[HSE06 hybrid DFT] In3Ga4AlN8 (Pm), C substituting for N (site 4 of 8), 12.5% C: calculated width of the largest electronic gap close to E_F = 0.596 eV, calculated gap between the highest occupied and lowest unoccupied levels = 0.000 eV
[HSE06@PBE] CdPb₂S₂Se (P-3m1), neutral V_S defect, 24-atom cell: calculated width of the largest electronic gap close to E_F = 0.659 eV, calculated gap between the highest occupied and lowest unoccupied levels = 0.176 eV
[HSE06+D3(BJ)] 4H-GaSe: calculated width of the largest electronic gap close to E_F = 1.659 eV, calculated gap between the highest occupied and lowest unoccupied levels = 1.659 eV; vs expt.: GaSe (P63mc): band gap 3.5 eV (film, 1 layer, 77 K, scanning tunnelling spectroscopy)
[B3LYP] zinc-blende BP (F-43m), Si substituting for P, 1 in 27: calculated width of the largest electronic gap close to E_F = 1.996 eV, calculated gap between the highest occupied and lowest unoccupied levels = 0.000 eV; vs expt.: undoped BP (zinc blende, F-43m): band gap 2.0 eV
[HSE06 hybrid DFT] Mo₂SSe₃ (P3m1): calculated width of the largest electronic gap close to E_F = 1.184 eV, calculated gap between the highest occupied and lowest unoccupied levels = 1.184 eV
[GGA-PBEsol] GeSi₂N₄ (I-42d), neutral Ge_Si defect, 28-atom cell: calculated width of the largest electronic gap close to E_F = 2.872 eV, calculated gap between the highest occupied and lowest unoccupied levels = 2.872 eV
[optB88-vdW] In₄Sb₃As (P-43m), N_As defect, 1 in 4: calculated width of the largest electronic gap close to E_F = 0.246 eV, calculated gap between the highest occupied and lowest unoccupied levels = 0.000 eV
[HSE06 hybrid DFT] CrCaF₄ (I4/mcm): calculated width of the largest electronic gap close to E_F = 4.494 eV, calculated gap between the highest occupied and lowest unoccupied levels = 4.494 eV, largest atomic spin magnetic moment = 3.726 Bohr magnetons
[HSE06@PBE] Mo3S4Se2, Te substituting for S (site 4 of 4) in a sheet, 1 in 12: calculated width of the largest electronic gap close to E_F = 2.414 eV, calculated gap between the highest occupied and lowest unoccupied levels = 2.414 eV
[r2SCAN meta-GGA] rutile TiO2 (P42/mnm), neutral Ti vacancy, 24-atom cell: calculated width of the largest electronic gap close to E_F = 1.417 eV, calculated gap between the highest occupied and lowest unoccupied levels = 0.427 eV; vs expt.: undoped TiO2 (rutile, P42/mnm): band gap 3.03 eV
[GGA-PBE] GaAlN2 (Cm), neutral Ga-on-Al antisite (site 3 of 3), 48-atom cell: calculated width of the largest electronic gap close to E_F = 2.686 eV, calculated gap between the highest occupied and lowest unoccupied levels = 2.686 eV
[r²SCAN+D3(BJ)] GeSi2O6 (C2), neutral O vacancy (site 2 of 3), 36-atom cell: calculated width of the largest electronic gap close to E_F = 4.690 eV, calculated gap between the highest occupied and lowest unoccupied levels = 4.690 eV
[GGA-PBE] cubic TiSrO₃: calculated width of the largest electronic gap close to E_F = 1.840 eV, calculated gap between the highest occupied and lowest unoccupied levels = 1.840 eV; vs expt.: band gap 3.2 eV (powder, photoelectrochemical photocurrent spectrum)
[PBE+D3(BJ)] Sb₄SeTe₅ (P1), neutral V_Sb defect (site 1 of 4), 30-atom cell: calculated width of the largest electronic gap close to E_F = 0.236 eV, calculated gap between the highest occupied and lowest unoccupied levels = 0.000 eV
[HSE06@PBE] scheelite-type ReNaO₄, N_O defect, 12.5% N: calculated width of the largest electronic gap close to E_F = 2.227 eV, calculated gap between the highest occupied and lowest unoccupied levels = 1.519 eV, total spin moment per cell = 1 Bohr magnetons, largest atomic spin magnetic moment = 0.248 Bohr magnetons
[HSE06@PBE] β-Si₃N₄, C_N defect (site 1 of 2), 1 in 16: calculated width of the largest electronic gap close to E_F = 2.427 eV, calculated gap between the highest occupied and lowest unoccupied levels = 1.716 eV, total spin moment per cell = 1 Bohr magnetons, largest atomic spin magnetic moment = 0.228 Bohr magnetons; vs expt.: undoped Si3N4 (amorphous): band gap 5.0 eV (stoichiometric)